We ran GFN1-xTB (tight binding) on AlGa3P4 in R3m (biaxially strained by +2.4% in the (0001) plane) and found that its strain-induced change in total energy is 11.38 meV/atom and its average in-plane stress (tensile positive) is 3.287 GPa.
We ran r²SCAN on S6SeZn7 in Imm2 (biaxially strained by -1.5% in the (001) plane) and found that its directionally averaged hole effective mass (harmonic mean) is 0.448 m₀, its strain-induced change in total energy is 2.802 meV/atom and its average in-plane stress (tensile positive) is -1.419 GPa.
We ran GGA-PBE on Hf2P in P-62m (biaxially strained by +1.5% in the (0001) plane) and found that its average DOS within approximately ±0.2 eV of the Fermi level is 0.824 states/eV per atom.
In experiments on HFeO2 (α (goethite), Pnma), the ordered moment is 4 μB (for Fe). We ran GGA-PBEsol on HFeO2 in Cmcm (started as C2/m) and found that its average DOS within approximately ±0.2 eV of the Fermi level is 0.645 states/eV per atom, its spin polarization ratio near the Fermi energy is -16.92 %, its maximum spin magnetic moment on a single atom is 3.265 μB and its total energy with respect to the Pnma structure is 93.10 meV/atom.
We ran GGA-PBE on Mg2TiMnO6 in P4/mmm (remark: not the ground state) and found that its computed bandgap is 0.00 eV.
We ran optB88-vdW on C3HfNbTa in P-3m1 (P-3m1 atomic arrangement with 0% mixed pairs) and found that its average DOS within approximately ±0.4 eV of the Fermi level is 0.286 states/eV per atom.
When Al3As2Sb in Cm is calculated with GGA-PBE, the computed bandgap is 0.63 eV.
When PtS4Zr in C2/m is calculated with PBE+D3(BJ), the directionally averaged hole effective mass (harmonic mean) is 0.593 m₀, the GH is 17.11 GPa, the VRH-averaged elastic modulus E is 44.43 GPa, the maximum zone-centre vibrational frequency of the computational cell is 341.4 cm⁻¹, the ΔE vs. P2/m order is -14.89 meV/atom and the Poisson's ratio νH in the Hill approximation is 0.298.
When As2SiZn in P3m1 is calculated with DFT-LDA, the cell volume per atom is 21.0 Å³/atom.
We ran GGA-PBEsol on MgZn in Pm-3m and found that its cell volume per atom is 17.3 Å³/atom.
When LuN3Sc2 in Immm ([001] axis strained uniaxially by +2.4%) is calculated with MACE-MPA-0 (machine-learned potential) (remark: without LO-TO splitting), the highest phonon wavenumber at q = 0 (without LO–TO splitting) is 530 cm⁻¹.
We ran GGA-PBE on epsilon-Mn and found that its average DOS within approximately ±0.2 eV of the Fermi level is 1.452 states/eV per atom and its average Fermi velocity is 2.993 10⁵ m/s.
We ran Tersoff (force field) on Ge5Si11 in Pm (biaxially strained by -1% in the (010) plane) and found that its strain-induced change in total energy is 2.437 meV/atom and its average in-plane stress (tensile positive) is -1.912 GPa.
When Al2GaInO6 in R3 (biaxially strained by -1% in the (0001) plane) is calculated with SevenNet-0 (machine-learned potential), the strain-induced change in total energy is 2.705 meV/atom and the average in-plane stress (tensile positive) is -4.385 GPa.
When GeTiW in C2/m is calculated with r²SCAN, the average DOS within approximately ±0.2 eV of the Fermi level is 0.357 states/eV per atom.
When In3GaAs4 in P-43m is calculated with r2SCAN+rVV10 (remark: doubtful: it includes the strain energy of another functional's geometry), the formation energy is -0.35 eV/atom.
We ran r²SCAN on CsPt2Te3 in R-3m and found that its theoretical density is 7.398 g/cm^3, its average nearest-neighbour interatomic distance is 2.797 angstrom, its lattice constant a is 7.996 angstrom, its c-axis length is 22.04 angstrom and its average Te-site bond length (3 nearest neighbors) is 2.653 angstrom.
When Mo4S2Se3Te3 in P3m1 is calculated with DFT-LDA, the cell volume per atom is 20.7 Å³/atom.
In the lab, GaSb (cubic, F-43m) at ambient pressure shows a band gap of 0.72 eV (300 K). We ran WC on zinc-blende GaSb in F-43m (at 2 GPa) and found that its computed lowest direct bandgap is 0.212 eV.
Measurements on H2 (solid, P63/mmc) find a band gap of 15.0 eV (solid molecular hydrogen). We ran PBE0 on H in P63/mmc and found that its computed lowest direct bandgap is 11.02 eV.
When GeO4Si in C2 (C2 atomic arrangement with 75% mixed pairs) is calculated with GGA-PBE, the cell volume per atom is 16.1 Å³/atom.
In experiments on GaAl3N4 (alloy, P63mc), the band gap is 5.2 eV (film, doped, 295 K, photoluminescence). We ran r²SCAN on GaAl3N4 in P-43m and found that its computed lowest direct bandgap is 4.007 eV.
We ran GGA-PBE on As2Fe2LiZn in P4mm ([001] axis strained uniaxially by -1%) and found that its lowest optical phonon frequency at Γ (imaginary shown as negative) is 117.0 cm⁻¹.
When AlIn2P3 in I-4m2 is calculated with r²SCAN, the ΘD (elastic) is 359.1 K.